DFT results

Within HSE06@PBE, a (010)-oriented ordered Hf0.5Zr0.5O2 surface (space group Pmmn) (slab thickness = 5.4 Å) is found to have an electron affinity of 1.7 eV.
A neutral Ga interstitial in InGaO3 (space group R32) (40-atom cell) was studied in PBE, where its largest shift of a host atom equals 0.481 Å.
An ultrathin sheet of BiSbTe3 (space group C2/m) (2-layer) was studied in PBE+D3(BJ), where its mean distance to the nearest neighbour equals 3.035 Å, its height between the outermost atoms equals 17.61 Å and its mean spacing of the layers equals 10.10 Å.
Within PBEsol, a neutral O-site vacancy in LiScO2 (space group I41/amd) (cell size N_atoms = 32) is found to have a theoretical widest gap near the Fermi level of 2.706 eV and a theoretical gap between filled and empty levels of 0.672 eV.
A neutral Si antisite on the Pt site in PtSi4 (space group P4/nbm) (Si-rich limit, 40-atom supercell) was studied in SevenNet-l3i5 (machine-learned potential), where its formation energy equals 2.1 eV.
Within PBEsol, InGaSbBi (space group R3m) is found to have a lattice constant a of 4.527 Å, a lattice constant c of 22.42 Å, a density of 6.451 g/cm³, a mean distance to the nearest neighbour of 2.754 Å and a shortest distance between two atoms of 2.729 Å.
LiZnPS4 (space group I-4) was studied in PBEsol, where its volume equals 21 Å³ per atom. In the lab, LiZnPS4 (I-4) shows a volume of 20.96 Å³/atom (diffraction).
Sb substituting for Te (next to 5 Mn and 1 Ni) in Mn3NiTe4 (space group P2/m) (12.5% Sb) was studied in PBE, where its density of states within about 0.4 eV of the Fermi level equals 0.699 states/eV per atom, its spin polarisation near the Fermi level equals -10.37 %, its net spin moment of the cell equals 21.2 μB and its largest spin moment on one atom equals 3.760 μB.
Within PBEsol, a (010)-oriented Zr6CN5 surface (space group Cmmm) (slab thickness = 6.9 Å) is found to have a mean distance to the nearest neighbour of 2.225 Å, a distance between the film's outermost nuclei of 4.701 Å and a shortest distance between two atoms of 2.139 Å.
Within PBEsol, PdNiGeSi (space group Pmm2) is found to have a bulk modulus of 163 GPa.
Within PBEsol, a (101)-oriented PtAu surface (space group P4/mmm) (slab thickness = 9.1 Å) is found to have a density of states within about 0.2 eV of the Fermi level of 0.957 states/eV per atom.
A neutral Sb-site vacancy (next to 1 Ga and 3 In) in In2GaSb3 (space group P3m1) (vs. pure elements, 24 atoms/cell) was studied in r2SCAN, where its formation energy equals 2.4 eV.